First-principles data

| Compound | Space group | Method | Remark | Result | experiment |
|---|---|---|---|---|---|
| monoclinic AuRh(SO₄)₂ | C2/m, No. 12 | r²SCAN | - | conduction-band effective mass 1.40 m_e | - |
| triclinic C₁₂H₁₃N₃S | P-1, No. 2 | r²SCAN+rVV10 | - | m*_DOS (electrons) 7.8 m_e; effective DOS Nc (T = 300 K) 5.5e+20 per cm³; energy distance from the lowest conduction band to the next 0.05 eV; hole mass 15 m_e; hole density-of-states effective mass 13 m_e; Nv at 300 K 1.2e+21 per cm³ | - |
| InGeO3 | P-31m | r²SCAN | - | bandgap pressure coefficient αP 73.7 meV/GPa; computed dE_g/d ln V -8.32 eV; computed aV (lowest direct gap) -9.74 eV; modulus of hydrostatic compression 113 GPa | - |
| orthorhombic Mg₆Ir₅Cu | Cmmm, No. 65 | r²SCAN | - | mean Bader basin volume V_Bader of Mg 4.9 Å³; mean Bader basin volume V_Bader of Ir 26.0 Å³; mean Bader basin volume V_Bader of Cu 17.8 Å³ | - |
| Li3Mg2SbO6 | C2/m | r²SCAN | - | average net Bader charge per Li atom 0.91 e; average net Bader charge per Mg atom 1.74 e; average net Bader charge per Sb atom 2.98 e; average net Bader charge per O atom -1.53 e | - |
| Ta2O5 | Cm | GW (G0W0@r²SCAN) | - | computed minimum vertical gap between the valence and conduction bands 5.02 eV; spectral weight of the quasiparticle peak at the VBM 0.75; QP weight at the CBM 0.80; computed SOC-corrected band gap 4.89 eV; computed lowest direct bandgap including spin-orbit interaction 4.97 eV | Ta2O5 (Amm2): band gap 4.0 eV (powder, diffuse reflectance); Ta2O5 (phase not stated): band gap 4.0 eV (approximate) |
| monoclinic PbZrGeO₅ | C2/c, No. 15 | r²SCAN | - | hole effective mass along [010] 0.76 m_e; hole effective mass at 19° from the normal to the bc plane 1.1 m_e; hole eff. mass (19° from c) 2.5 m_e | - |
| monoclinic RbTl₂SeF | P2₁/m, No. 11 | r²SCAN+rVV10 shifted to the HSE06 gap | - | long-wavelength limit of the optical refractive index n∞ 2.71; electronic dielectric constant 7.33; refractive index at 589 nm 3.37; optical birefringence (λ → ∞) 0.537; 589 nm birefringence 1.025; direct optical absorption onset E_onset at 1 μm⁻¹ 1.56 eV | - |
| tetragonal Zr₄InGe₇ | I-4m2, No. 119 | r²SCAN | - | interband part of Im ε(ω) at a photon energy of 0.5 eV 40; interband part of Im ε(ω) at a photon energy of 0.75 eV 36; interband part of Im ε(ω) at a photon energy of 1 eV 38; interband part of Im ε(ω) at a photon energy of 1.25 eV 35; interband part of Im ε(ω) at a photon energy of 1.5 eV 34; interband part of Im ε(ω) at a photon energy of 2 eV 27 | - |
| monoclinic K₃Sr₂MoO₆ | C2/m, No. 12 | r²SCAN+U shifted to the HSE06 gap | - | n (λ = 589 nm, E nearly ⊥ ab) 1.97; b-axis refractive index at 589 nm 2.09; real part of the refractive index at 589 nm with the electric field 5° off the a axis 2.18 | - |
| ZnGa2Se2S2 | P1 | r²SCAN | - | computed minimum vertical gap between the valence and conduction bands 2.36 eV | - |
| trigonal Ti₂Ta₆W | P-3m1, No. 164 | r²SCAN | - | 3d-projected electron count per Ti site in the occupied bands 2.8; band center ε_3d − EF of occupied Ti states -1.24 eV; 5d-projected electron count per Ta site in the occupied bands 4.1; band center ε_5d − EF of occupied Ta states -1.74 eV; 5d-projected electron count per W site in the occupied bands 5.1; band center ε_5d − EF of occupied W states -1.93 eV | - |
| monoclinic Ag₃TeSe₂ | C2/m, No. 12 | r²SCAN+rVV10 | - | 4d-projected electron count per Ag site in the occupied bands 9.8; band center ε_4d − EF of occupied Ag states -4.19 eV; 5s-projected electron count per Te site in the occupied bands 1.9; band center ε_5s − EF of occupied Te states -11.50 eV; 5p-projected electron count per Te site in the occupied bands 4.3; band center ε_5p − EF of occupied Te states -3.20 eV | - |
| tetragonal Sr₅In₂As | I4/mcm, No. 140 | r²SCAN | - | V/N 36.1 A^3/atom | - |
| La3GaN | Imma | r²SCAN+rVV10 | - | wavelength of the dip in R(λ) 520 nm; reflectance at the dip 50 % | - |
| trigonal Ba₆AuP | P-31c, No. 163 | r²SCAN | - | ΔHf -0.57 eV per atom | - |
| monoclinic TlCr₄VS₈ | Cm, No. 8 | r²SCAN | - | hole effective mass along [010] 1.7 m_e; mh* at 24° from [101] 22 m_e | - |
| FePt6In | P4/mmm | r²SCAN | - | plasma energy ħω_p 3.73 eV; vF,rms 3.44 ×10⁵ m/s; ρ0 × λ 13.4 ×10⁻¹⁶ Ω m²; ωp,min 3.41 eV; largest intraband plasma frequency 3.88 eV; best-axis ρλ 12.3 ×10⁻¹⁶ Ω m² | - |
| monoclinic CaIrF₅ | C2/c, No. 15 | r²SCAN | - | conduction-band effective mass 1.70 m_e | - |
| tetragonal HfNbCu₂Sn₄ | P4mm, No. 99 | r²SCAN | metallic, and in good metals electrons carry most of the heat | bulk/shear modulus ratio 2.16; longitudinal sound velocity 4.39 km s⁻¹; speed of sound (transverse waves) 2.35 km s⁻¹; mean sound velocity vm 2.62 km s⁻¹; Debye temperature θD 292 K; theoretical minimum κL 0.71 W/mK | - |
| Y2Mg3Ag4 | P-3m1 | r²SCAN | - | interband part of Im ε(ω) at a photon energy of 0.5 eV 89; interband part of Im ε(ω) at a photon energy of 0.75 eV 43; interband part of Im ε(ω) at a photon energy of 1 eV 33; interband part of Im ε(ω) at a photon energy of 1.25 eV 23; interband part of Im ε(ω) at a photon energy of 1.5 eV 15; interband part of Im ε(ω) at a photon energy of 2 eV 9.1 | - |
| monoclinic Co₃Te₄ | C2/m, No. 12 | r²SCAN | - | elastic modulus c11 104 GPa; elastic modulus c12 32.2 GPa; elastic modulus c13 35.8 GPa; elastic modulus c22 152 GPa; elastic modulus c23 51.3 GPa; elastic modulus c33 124 GPa | - |
| spinel magnesium ferrite | - | HSE06 | - | computed minimum vertical gap between the valence and conduction bands 2.93 eV | - |
| Co6Ge2Si | Amm2 | r²SCAN | - | V/N 11.4 A^3/atom | - |
| tetragonal LaRhIrGa₂ | P4/nmm, No. 129 | r²SCAN | - | wavelength of the dip in R(λ) 650 nm; reflectance at the dip 51 % | - |
| tetragonal barium triselenide (BaSe₃) | P4mm, No. 99 | r²SCAN+rVV10 | - | V/N 28.9 A^3/atom | BaSe3 (P-421m): volume 28.15 Å³/atom (diffraction) |
| rhombohedral Cd₂Pd₃O₈ | R-3m, No. 166 | r²SCAN | - | distance to the convex hull 0.0 meV atom⁻¹; cohesive energy 3.65 eV per atom; mass per unit volume 6.84 g/cm³ | - |
| VNi3Pd2 | Cmmm | r²SCAN | - | size of the Pd NMR quadrupolar coupling CQ 63.9 MHz; highest nuclear quadrupole resonance frequency of palladium 19.0 MHz | - |
| Zr2Ru4Ga3 | C2/m | r²SCAN | - | V/N 15.5 A^3/atom | - |
| Be3AlH9 | Cc | HSE06 | - | computed energy gap 5.31 eV | - |
| trigonal Cs₃SrMn₂Br₉ | P-3m1, No. 164 | r²SCAN+U+rVV10 | - | basal-plane hole effective mass 2.8 m_e; c-axis hole effective mass 7.0 m_e | - |
| tetragonal K₂Cm₂Ti₃O₁₀ | I4/mmm, No. 139 | r²SCAN | - | conduction-band effective mass 0.68 m_e | - |